DFT results

According to BEEF-vdW, In substituting for Sn in RuSn2 [I4/mcm] (1 in 16) (remark: doubtful: it includes the strain energy of another functional's geometry) has a ΔE_sub of 0.2 eV.
According to HSE06 hybrid DFT, a (110) slab of ZrTa2Nb3 [P4/mmm] (9.3 Å thick film) has a theoretical band-gap energy of 0.0 eV.
According to r2SCAN meta-GGA, a (10-10) slab of CoNi2Zn [R-3m] (5.1 Å thick film) has a net magnetic moment μ of 0.8 μB/atom.
At the HSE06 hybrid DFT level, a (11-20) slab of Hf2AlN [R-3m] (7.9 Å thick film) shows an electronic density of states near the Fermi level (within about 0.2 eV) of 0.406 states/eV per atom.
According to HSE06 hybrid DFT, a (10-10) slab of YbCdSn [P-62m] (6.5 Å thick film) has a theoretical band-gap energy of 0.0 eV. Measurements on bulk YbCdSn (P-62m) find a band gap of 0 eV (a metal, no gap).
According to HSE06 hybrid DFT, a (001) slab of Ca3InGa [Cmcm] (5.3 Å thick film) has an electronic density of states near the Fermi level (within about 0.2 eV) of 0.470 states/eV per atom.
According to PET-OMAD-S (machine-learned potential), BaMgAuGa2 [Imm2] has a Hill shear modulus of 22.94 GPa, a Hill-averaged Young's modulus of 60.19 GPa, a ν_H of 0.312, a polycrystalline longitudinal sound velocity of 3.416 km s⁻¹, a shear sound speed (polycrystalline) of 1.787 km s⁻¹ and a θ_D from elastic constants of 209.2 K.
According to HSEsol, a neutral H interstitial in Y2Pt4Ge3Si [P-4m2] (30-site supercell) has an electronic density of states near the Fermi level (within about 0.4 eV) of 0.302 states/eV per atom.
At the HSE06 hybrid DFT level, the (11-20) surface of GaAl3BAs5 [R3m] (7.8 Å film) shows a theoretical band-gap energy of 1.6 eV.
At the DFT (PBEsol) level, a (110) slab of MgAu8Al2 [C2/m] (7.7 Å thick film) shows a surface energy γ of 1.2 J/m2.
According to DFT-LDA, SnBGe10 [P1] (far pair) has a theoretical gap between the highest occupied and lowest unoccupied levels of 0.000 eV.
At the DFT (PBEsol) level, a (110) slab of Ca4YIn5 [P4/mmm] (10.7 Å thick film) shows an E_vac − E_F of 3.3 eV.
At the MACE-MPA-0 (machine-learned potential) level, Zn incorporated on the In sublattice in Hf5In2 [P-1] (site fraction 1/8) shows a ΔE_sub of 0.2 eV.
According to HSE06 hybrid DFT, GeSbTe3 [P21/m] (remark: doubtful: it includes the strain energy of another functional's geometry) has an E_form of 0.0 eV atom⁻¹.
At the MACE-MPA-0 (machine-learned potential) level, Pd incorporated on the Mn sublattice in Heusler Co2MnGa [Fm-3m] (site fraction 1/8) shows a ΔE_sub of 1.1 eV.
At the r²SCAN+rVV10 level, a (110) slab of CoNi4 [I4/m] (7.8 Å thick film) shows a theoretical band-gap energy of 0.0 eV.
According to r2SCAN meta-GGA, a (100) slab of Mo2Sb3 [C2/m] (17.8 Å thick film) has an E_vac − E_F of 4.9 eV.
At the HSE06 hybrid DFT level, a 2D slab of Sb2SeTe2 [C2/m] (1 layer thick) shows a theoretical band-gap energy of 0.9 eV. Experimentally, bulk Sb2SeTe2 (alloy, R-3m) has a band gap of 0.42 eV (98 K, FTIR).
At the HSE06 hybrid DFT level, neutral antisite Sn on the Ge sublattice in SnGe4SiN8 [F-43m] (relative to the pure elements, supercell of 28 atoms) (remark: doubtful: it includes the strain energy of another functional's geometry) shows an E_f of 1.1 eV.
According to vdW-DF2, Mn3Ni [P63/mmc] has an electronic density of states near the Fermi level (within about 0.2 eV) of 0.719 states/eV per atom.
At the r²SCAN+D3(BJ) level, As incorporated on the S sublattice (next to 3 Nb) in NbMoS2Se2 [Imm2] (site fraction 1/8) shows an a-axis length of 3.320 Å, a lattice constant b of 25.34 Å, a lattice parameter c of 5.734 Å, a ⟨d⟩ from the doped site to its 3 NNs of 2.593 Å and a relative change in mean atomic volume of 0.457 %.
At the HSEsol level, Sb substituting for Bi (9-fold site) in Sr5Bi3O [Fmmm] (1 in 12) (remark: doubtful: the cells may differ in a second way, such as a distortion that only some of them made, so their differences needn't come from the stated change) shows an electronic density of states near the Fermi level (within about 0.4 eV) of 0.166 states/eV per atom.
According to PET-OMat-S (machine-learned potential), a neutral Ga self-interstitial in In2GaAl3Sb6 [P3m1] (relative to the pure elements, supercell of 36 atoms) has an E_f of 1.3 eV.
At the MS-PBEl level, a neutral Mn-site vacancy in wurtz-stannite Cu2MnSiS4 (relative to the pure elements, supercell of 32 atoms) (remark: doubtful: it includes the strain energy of another functional's geometry) shows an E_f of 2.0 eV.